| crystal | symmetry | case | method | remark | result | measured |
|---|---|---|---|---|---|---|
| Ni$_{5}$PtFeMn | Amm2 | +1% uniaxial strain parallel to [100] | DFT (r2SCAN) | - | density of states within about 0.2 eV of the Fermi level 0.456 states/eV per atom; spin polarisation near the Fermi level -39.32 %; largest spin moment on one atom 3.687 μB | - |
| La3ZnN | P4/mmm | - | SCAN+rVV10 | - | density of states within about 0.2 eV of the Fermi level 0.869 states/eV per atom | - |
| AlMo$_{4}$W$_{2}$Ti | R$\bar{3}$m | R$\bar{3}$m ordering, 100% unlike pairs | r²SCAN+rVV10 | - | density of states within about 0.4 eV of the Fermi level 0.768 states/eV per atom | - |
| Ge$_{5}$Si$_{4}$C | Imm2 | (001)-plane biaxial strain: +0.5% | GFN1-xTB (tight binding) | - | volume 20.3 Å³ per atom | - |
| SrNb2O6 | P-31m | - | SevenNet-l3i5+D3(BJ) (machine-learned potential) | - | formation energy -2.77 eV per atom | - |
| Ir$_{6}$CrV | P4/mmm | - | DFT (PBEsol) | - | lowest optical phonon at the zone centre (negative if imaginary) 107.7 cm⁻¹ | - |
| NiLiO$_{6}$I | P312 | - | DFT (PBEsol) | - | formation energy -0.85 eV per atom | - |
| AlZnV$_{4}$C$_{2}$ | P$\bar{6}$m2 | +1% uniaxial strain parallel to [1$\bar{1}$00] | hybrid DFT (HSE06) | - | theoretical band gap 0.00 eV | - |
| ScTaPd6 | Cmmm | - | DFT (r2SCAN) | - | density 11.62 g/cm³; mean distance to the nearest neighbour 2.772 Å; lattice constant a 5.589 Å; lattice constant b 16.76 Å; lattice constant c 7.907 Å | - |
| Tl4O5Te | I4/m | - | MS1 | - | theoretical smallest direct gap 1.512 eV | - |
| Cu$_{3}$IrSc$_{4}$ | P4/mmm | - | DFT (PBEsol) | - | volume 16.4 Å³ per atom | - |
| Sn$_{2}$InNi$_{9}$ | P4/mmm | - | DFT (LDA) | doubtful: the smearing may have much effect on the result | largest spin moment on one atom 0.000 μB | - |
| ordered Zn$_{0.4}$Cd$_{0.6}$S$_{0.6}$Te$_{0.4}$ | R3m | - | DFT (PBEsol) | - | lowest optical phonon at the zone centre (negative if imaginary) 24.68 cm⁻¹ | - |
| PdCo$_{5}$ | P$\bar{3}$m1 | lattice parameters set to Ir$_{5}$Pd values | WC | - | magnetic moment 1.59 μB per atom | - |
| InCuS$_{2}$ | Aem2 | - | DFT (PBEsol) | doubtful: it relaxed to a cell whose proportions differ from the given one's by over 8% | formation energy -0.48 eV per atom | InCuS2 (I-42d): formation enthalpy = -222 kJ/mol, or -0.574 eV per atom (give or take 0.034, from 902 to 1,110 K, by Knudsen-cell mass spectrometry) |
| Bi2CN2O2 | P-3m1 | -2.4% biaxial strain in the (10-10) plane | DFT (PBEsol) | - | volume 15.1 Å³ per atom | - |